Calculated properties

Ga4TeSe2S (#156), Bi substitutional on Te (BiTe), 1/4 substitution by PBEsol+D3(BJ) (remark: doubtful: the moment doesn't fit the electron count, so bands are partly filled on this k-mesh) → total magnetization of the cell 0.563 μB, highest spin magnetic moment among all atomic sites 0.103 μB
wurtzite cadmium monosulfide, Te substitutional on S (TeS), 1/24 substitution by r2SCAN+D3(BJ) (remark: doubtful: it includes the strain energy of another functional's geometry) → energy of substitution 0.90 eV
V2CSi (#166) by DFT-r2SCAN → a-axis length 2.879 Å, c 19.10 Å, ρ_calc 5.159 g cm⁻³, average distance from each atom to its closest neighbor 2.165 Å, minimum atomic pair distance r_min 2.004 Å
rock-salt stannous sulfide (#225) by DFT (LDA) → longitudinal sound velocity v_l (polycrystalline) 4.570 km/s, v_t (polycrystal) 2.507 km/s, Debye characteristic temperature from elastic data 292.3 K [observed: SnS (Pnma): longitudinal speed of sound 3715 m/s (ultrasonic pulse echo), transverse speed of sound 1701 m/s (ultrasonic pulse echo), Debye temperature 198 K (from elastic constants, ultrasonic pulse echo)]
2H-CuInO2 (P63/mmc), (11-20) surface, 6.6 Å film by DFT (LDA) (remark: doubtful: it includes the strain energy of another functional's geometry) → surface energy γ 1.06 J/m^2
Ta3B2Si (#12) by DFT-PBE → DOS within ~0.4 eV of E_F 0.362 states/eV per atom
WMoS2Se2 (#187), Re substitutional on Mo (ReMo), 1/4 substitution by PBE+D3(BJ) → a-axis length 3.223 Å, c 12.36 Å, doped-site bond distance d_avg, averaged over the 6 nearest neighbours 2.393 Å, relative change in volume per atom 0.123 %
BaScGeH (P-6m2), Cs substituting for Ba, 1 in 8 by DFT-r2SCAN → energy of substitution 2.23 eV
MoSiC2 (#160), neutral missing C atom (VC) (4-fold site), 28-atom host supercell by DFT-PBE (remark: doubtful: the average over energy may be far from the value at the Fermi level itself, and can even change the other way) → DOS within ~0.4 eV of E_F 0.431 states/eV per atom
CuNi (#123), (110)-oriented surface, 3.5 Å thick by MEAM (force field) → surface energy γ 1.61 J/m^2
vanadium(IV) sulfide (#164), sheet, 4 ML by PBE+D3(BJ) → average distance from each atom to its closest neighbor 2.332 Å, z_max − z_min of the atomic positions 19.78 Å, avg. interlayer spacing 5.607 Å
MoNbAs2 (P-3m1), (10-10) surface, 5.8 Å film by DFT-PBEsol → DOS within ~0.2 eV of E_F 0.937 states/eV per atom
CoNi4Si10 (#12), (001)-oriented surface, 8.1 Å thick by vdW-DF2 → E_vac − E_F 4.94 eV
Ga2Al3As5 (#8), (11-20)-oriented surface, 8.0 Å thick by DFT (LDA) → computed smallest direct gap 1.456 eV
AgBiO2 (#12), (010)-oriented surface, 8.8 Å thick by PBE+D3(BJ) → electron affinity (EA) 3.30 eV
Li5VP2O9 (#140), neutral Li interstitial (Li_i), 34-atom host supercell by DFT-r2SCAN → total magnetization of the cell 5 μB, highest spin magnetic moment among all atomic sites 2.255 μB
MoRu3 (#194), vanadium substitutional on Mo, doped with 25% vanadium by DFT-PBEsol → DOS within ~0.4 eV of E_F 1.012 states/eV per atom
BaAg2SnSe4 (I222), (001) surface, 4.3 Å film by DFT-PBEsol → computed smallest direct gap 1.497 eV
Cd2STe (#160), (11-20)-oriented surface, 6.7 Å thick by PBE0@PBE → computed band-gap energy 2.91 eV
GeBiSbTe4, Au substituting for Ge in a sheet, 1 in 4 by DFT-PBEsol (remark: doubtful) → E_vac − E_F 5.16 eV
NiCuAl2 (#123), (110)-oriented surface, 8.3 Å thick by DFT-PBE → average distance from each atom to its closest neighbor 2.491 Å, film thickness (nucleus to nucleus) 6.385 Å, minimum atomic pair distance r_min 2.411 Å
NiCuSb2 (#164) by DFT-PBEsol → volume per atom 17.9 Å^3/atom [observed: volume 18.26 Å³/atom (diffraction)]
silicon(IV) oxide (#141), (100)-oriented surface, 7.0 Å thick by DFT-r2SCAN → average distance from each atom to its closest neighbor 1.692 Å, film thickness (nucleus to nucleus) 5.454 Å, minimum atomic pair distance r_min 1.618 Å
Ag8OF3 (#164) by SevenNet-l3i5 (machine-learned potential) → Hill shear modulus 18.71 GPa, modulus of elasticity (Hill average) 52.25 GPa, elastic stiffness constant C11 95.19 GPa, elastic stiffness constant C12 63.09 GPa, elastic stiffness constant C13 76.10 GPa, elastic stiffness constant C33 184.2 GPa
Pt3SeS5, sheet by DFT-PBE → average distance from each atom to its closest neighbor 2.414 Å, z_max − z_min of the atomic positions 2.591 Å, a-axis length 6.236 Å, average bond length from Se to its 3 closest atoms 2.509 Å, average bond length from S to its 3 closest atoms 2.405 Å
Ti2CN (R-3m), (10-10) surface, 3.5 Å film by DFT-PBEsol → E_vac − E_F 3.42 eV
K2As2SnS6 (P-3), Mg substituting for As, 1 in 6 by DFT-PBEsol → energy of substitution -0.82 eV
Cd2ZnSeTe2 (#156) by DFT-PBEsol → volume per atom 30.1 Å^3/atom
WMoSSe3 (Pmn21), sheet, 1 layer by PBE+D3(BJ) → directional harmonic mean hole mass ⟨1/m_h*⟩⁻¹ 0.548 m₀
GaAl3O6 (R3), neutral Al vacancy (site 2 of 3), 40-atom cell by DFT-PBE (remark: doubtful) → total magnetization of the cell 2.998 μB
alpha-germanium(II) telluride (#160), (11-20)-oriented surface, 8.5 Å thick by DFT-PBEsol → electron affinity (EA) 4.16 eV [observed: GeTe (R3m): electron affinity 4.2 eV (2e+20 carriers per cm³, from Al-Al2O3-GeTe junction, tunnelling)]
BeTiCTe (#160), neutral missing Be atom (VBe), 28-atom host supercell by RPBE → DOS within ~0.4 eV of E_F 0.451 states/eV per atom